Q: What does r2SCAN+D3(BJ) give for WMoNb2Se8 (Pm) ((001)-plane biaxial strain: +1%)?
A: The lattice constant a is 5.919 Å, the lattice constant b is 3.417 Å, the lattice constant c is 12.87 Å, the density is 7.085 g/cm³, the mean distance to the nearest neighbour is 2.564 Å and the shortest distance from W to its first shell of neighbours is 2.544 Å.

In experiments on Ar (Fm-3m), a = 5.311 Å (fcc, 40 K) and the density is 1636 kg/m³ (solid).
Task: estimate the HSE06+D3 result for fcc argon (Fm-3m).
Answer: lattice constant a 5.546 Å, density 1.555 g/cm³, mean distance to the nearest neighbour 3.922 Å, shortest distance from Ar to its first shell of neighbours 3.922 Å and longest distance from Ar to its first shell of neighbours 3.922 Å

Task: estimate the r2SCAN result for Al2In3N4Sb (R3m) (under an applied pressure of 1.5 GPa).
Answer: lattice constant a 3.518 Å, lattice constant c 45.89 Å, density 5.835 g/cm³, mean distance to the nearest neighbour 2.108 Å, shortest distance from N to its first shell of neighbours 1.825 Å and longest distance from N to its first shell of neighbours 2.257 Å

As measured, MgSe (cubic) has a density of 4.2 g/cm³.
Q: What does HSE06 give for zinc-blende magnesium selenide (F-43m)?
A: The lattice constant a is 5.946 Å, the density is 3.264 g/cm³, the mean distance to the nearest neighbour is 2.575 Å, the shortest distance from Se to its first shell of neighbours is 2.575 Å and the longest distance from Se to its first shell of neighbours is 2.575 Å.

Task: estimate the PBEsol result for Pt7Mn (I4/mmm).
Answer: lattice constant a 3.890 Å, lattice constant c 15.60 Å, density 19.98 g/cm³, mean distance to the nearest neighbour 2.724 Å, shortest distance from Mn to its first shell of neighbours 2.714 Å and longest distance from Mn to its first shell of neighbours 2.751 Å

Q: What does r2SCAN give for LaIrPtSi2 (P4/nmm)?
A: The lattice constant a is 4.221 Å, the lattice constant c is 10.03 Å, the density is 10.83 g/cm³ and the mean distance to the nearest neighbour is 2.603 Å.

Experimentally, CoNiSi (Pnma) has a = 4.964 Å (powder, Guinier X-ray diffraction, on the paper's own axes).
Q: What does r2SCAN give for CoNiSi (Pnma) (at 5 GPa)?
A: The lattice constant a is 4.880 Å, the lattice constant b is 3.633 Å, the lattice constant c is 6.946 Å, the density is 7.859 g/cm³, the mean distance to the nearest neighbour is 2.272 Å and the shortest distance from Co to its first shell of neighbours is 2.282 Å.

Task: estimate the r2SCAN result for Cu2AgO4 (Imma) ((010)-plane biaxial strain: -0.5%) (remark: doubtful: two programs disagree under PBEsol).
Answer: lattice constant a 5.957 Å

Q: What does r2SCAN give for Zn3CuPt4 (I4/mmm) ((110)-plane biaxial strain: +3%)?
A: The lattice constant a is 4.032 Å, the lattice constant c is 14.32 Å, the density is 14.86 g/cm³, the mean distance to the nearest neighbour is 2.692 Å, the shortest distance from Pt to its first shell of neighbours is 2.691 Å and the longest distance from Pt to its first shell of neighbours is 2.925 Å.

Q: What does PBEsol give for MnMg3O4 (Pmmm) ((010)-plane biaxial strain: +1.6%)?
A: The lattice constant a is 3.048 Å, the lattice constant b is 4.206 Å, the lattice constant c is 6.149 Å, the density is 4.041 g/cm³, the mean distance to the nearest neighbour is 2.104 Å and the shortest distance from Mn to its first shell of neighbours is 2.103 Å.

Experiment gives NiTiO3 (hexagonal, R-3) at ambient pressure a density of 5 g/cm³ (298 K). Experiment gives NiTiO3 (ilmenite, R-3) at ambient pressure a = 5.044, c = 13.819 Å.
Q: What does r2SCAN give for ilmenite nickel titanate (R-3) (under an applied pressure of 12 GPa)?
A: The lattice constant a is 4.960 Å, the lattice constant c is 13.39 Å, the density is 5.397 g/cm³, the mean distance to the nearest neighbour is 1.883 Å, the shortest distance from O to its first shell of neighbours is 1.857 Å and the longest distance from O to its first shell of neighbours is 2.065 Å.

Task: estimate the r2SCAN result for Sn2AgSb (R-3m).
Answer: lattice constant a 4.238 Å, lattice constant c 20.26 Å, density 7.385 g/cm³, mean distance to the nearest neighbour 2.935 Å, shortest distance from Ag to its first shell of neighbours 2.895 Å and longest distance from Ag to its first shell of neighbours 2.895 Å